BeP2O6 (C2221): calculated and measured properties

Volume. Calculations give 12.67 Å³/atom with r²SCAN. Experiment gives 12.13 Å³/atom (diffraction).